Simulation summary

Measurements on unstrained WP2 (Cmc21) find a band gap of 0 eV (a metal, no gap). Within DFT (PBEsol), WP2 [Immm] (on the lattice of TaP2) is found to have a computed energy band gap of 0.00 eV.

Within hybrid DFT (HSE06), Ca6S5Se [C2/m, No. 12] is found to have a computed energy band gap of 3.31 eV.

Within PBEsol+DMFT, LiNi7 [Fm-3m, No. 225] is found to have a computed energy band gap of 0.00 eV.

Within hybrid DFT (HSE06), AuS2Y [C2/m, No. 12] is found to have a computed energy band gap of 2.76 eV.

Experimentally, BP (F-43m) has a band gap of 2.1 eV (zincblende, 300 K). zincblende BP was studied in BLYP, where its computed energy band gap equals 1.55 eV.

Within DFT-LDA, Pb2TeBr2 [C2/m] is found to have a computed energy band gap of 1.53 eV.

Au4H4S3Se [Cm, No. 8] (-1.6% biaxial strain in the (100) plane) was studied in HSE06+D3(BJ), where its computed energy band gap equals 2.20 eV.

InB3N4 [Cm] was studied in DFT (PBEsol), where its computed energy band gap equals 0.66 eV.

Within hybrid DFT (HSE06), AsLi2Te4Tl [I-42m, No. 121] is found to have a computed energy band gap of 0.63 eV.

AuNiTi2 [P4mm, No. 99] (+2.4% biaxial strain in the (100) plane) was studied in HSEsol, where its computed energy band gap equals 0.00 eV.

Within hybrid DFT (HSE06), CaF10HgIn2 [P-1, No. 2] is found to have a computed energy band gap of 4.59 eV.

Within DFT (r2SCAN), CsO2Rb [C222_1, No. 20] is found to have a computed energy band gap of 2.38 eV.

MgPdPtSn [F-43m, No. 216] was studied in hybrid DFT (HSE06), where its computed energy band gap equals 0.00 eV.

Zr6CB5 [P4/mmm] (on the lattice of Zr6CN5) was studied in hybrid DFT (HSE06), where its computed energy band gap equals 0.00 eV.

MoV [Imma, No. 74] (on the lattice of NbMo) was studied in optB88-vdW, where its computed energy band gap equals 0.00 eV.

Within PBEsol+U, CaMnSi2O6 [R-3] is found to have a computed energy band gap of 2.20 eV.

Within hybrid DFT (HSE06), O6PbRaW [P312, No. 149] is found to have a computed energy band gap of 2.53 eV.

Bi4P2Se3 [P-3m1, No. 164] was studied in DSH, where its computed energy band gap equals 0.51 eV.

Within HISS, CoSi2Zr2 [C2/m, No. 12] (+1.6% uniaxial strain along [010], other dimensions held) is found to have a computed energy band gap of 0.00 eV.

Within WC, BBaS4Y [C2/m, No. 12] is found to have a computed energy band gap of 1.55 eV.

B2GeMgO6 [R-3, No. 148] was studied in B1WC, where its computed energy band gap equals 6.23 eV.

Within r²SCAN+rVV10, Co2HfSi2 [I4/mmm, No. 139] (+1.5% biaxial strain in the (100) plane, other dimensions held) is found to have a computed energy band gap of 0.00 eV.

In2NbRh4Ta3 [Amm2, No. 38] (+0.8% biaxial strain in the (010) plane) was studied in DFT (PBEsol), where its computed energy band gap equals 0.00 eV.

CdHg2SnTe4 [I-4, No. 82] (on the lattice of CdHg2ZnTe4) was studied in hybrid DFT (HSE06), where its computed energy band gap equals 0.61 eV.

Within HISS, CHfNTi [I4_1md, No. 109] is found to have a computed energy band gap of 0.00 eV.

Within DFT-LDA, AgGa3Sc2 [Pmm2, No. 25] is found to have a computed energy band gap of 0.00 eV.

Within PBEsol0+SOC, Cd3Hg2Se5 [I-4m2] is found to have a computed energy band gap of 1.12 eV.

Within TPSS, Hf2Zn [I4/mmm, No. 139] is found to have a computed energy band gap of 0.00 eV.

BeNa2S2 [Ibam, No. 72] was studied in optB88-vdW, where its computed energy band gap equals 3.56 eV.

Within hybrid DFT (HSE06), Ag2InGaS4 [I-4] is found to have a computed energy band gap of 1.85 eV.

Cu2GeMgTe4 [I-42m, No. 121] (+4.5% biaxial strain in the (001) plane, other dimensions held) was studied in DFT (r2SCAN) (remark: doubtful: the gap is so narrow that the bands may be crossed or inverted), where its computed energy band gap equals 0.14 eV.

BaCa2SrZn [P4/mmm, No. 123] was studied in PBEsol+D3(BJ), where its computed energy band gap equals 0.00 eV.